Simulation summary

Compound; Symmetry; Case; Theory; Remark; Highest phonon wavenumber at q = 0 (without LO–TO splitting) [cm^-1]; measured
C11b Ti₂Pd; -; -; DFT-r2SCAN; without LO-TO splitting; 318; -
Nb₆CN₅; P3̄1m, trigonal; -; PET-MAD-S 1.6 (machine-learned potential); without LO-TO splitting; 695; -
monoclinic hafnium oxide; P2₁/c, monoclinic; under 4 GPa; DFT-r2SCAN; without LO-TO splitting; 792; HfO2 (P21/c) at ambient pressure: highest zone-centre phonon = 773 cm⁻¹ (Raman scattering)
AgAl₃Sb₂Te₂; P4̄m2, tetragonal; -; DFT-r2SCAN; without LO-TO splitting; 345; -
MoIr₃; P6₃/mmc, hexagonal; (112̄0) in-plane biaxial strain of +2.4%; DFT-PBEsol; without LO-TO splitting; 211; -
CaSiTeO₆; P6̄c2, hexagonal; +1.5% strain applied along the [0001] axis; DFT-PBEsol; without LO-TO splitting; 799; -
Zr2HfC2N; P-3m1; -; PET-OMAD-S (machine-learned potential); without LO-TO splitting; 637; -
Hg₃S₂Se; Pmn2₁, orthorhombic; -; DFT-r2SCAN; without LO-TO splitting; 267; -
anhydrous copper nitroprusside (FeCuC₅N₆O); -; (001) in-plane biaxial strain of +2.4%; DFT-HSE06; without LO-TO splitting; 2303; -
TiN; P-6m2; on the lattice of MoN; DFT-HSE06; without LO-TO splitting; 469; -
Cu₂GeS₂Se; Imm2, orthorhombic; -; HISS; without LO-TO splitting; 434; -
In3GaP3As; Pm; -0.75% biaxial strain in the (001) plane; DFT-r2SCAN; without LO-TO splitting; 351; -
ZnYSn₂; P4/mmm, tetragonal; -; DFT-PBEsol; without LO-TO splitting; 190; -
LaFI2; P63/mmc; -; PBEsol+D3; without LO-TO splitting; 298; -
ZrAg₂In; P2/m, monoclinic; -; DFT-PBEsol; without LO-TO splitting; 182; -
Fe8In; I4/mmm; -; PET-OMat-S (machine-learned potential); without LO-TO splitting; 316; -
gamma-gallium selenide; R3m, rhombohedral; +1.6% strain applied along the [112̄0] axis; BEEF-vdW; "doubtful: the differences between the cells may be largely numerical noise or rounding; without LO-TO splitting"; 287; unstrained GaSe (γ, R3m): highest zone-centre phonon = 307.4 cm⁻¹ (single crystal, 298 K, A1 mode, Raman scattering)
tetragonal strontium titanate; I4/mcm, tetragonal; +2% strain applied along the [100] axis; DFT-PBEsol; without LO-TO splitting; 813; unstrained SrTiO3 (cubic perovskite, Pm-3m): highest zone-centre phonon = 546 cm⁻¹ (earlier experimental reports)
Ga5As4Bi; Imm2; -; DFT-r2SCAN; without LO-TO splitting; 261; -
ZrNbC₂; R3m, rhombohedral; -; DFT-PBEsol; without LO-TO splitting; 668; -
rhombohedral potassium niobate; -; -; DFT-PBEsol; without LO-TO splitting; 568; highest zone-centre phonon = 600 cm⁻¹ (A1(TO) frequency)
Sc4As3Se; Pm-3m; -; DFT-r2SCAN; without LO-TO splitting; 246; -
ordered CdSe₀.₆Te₀.₄; Imm2, orthorhombic; (010) in-plane biaxial strain of +0.8%; DFT-PBEsol; without LO-TO splitting; 187; -
NbRuO₄; Cmmm, orthorhombic; -; DFT-HSE06; "doubtful: the cells may be in different spin or electronic states, so their differences needn't come from the stated change; without LO-TO splitting"; 772; -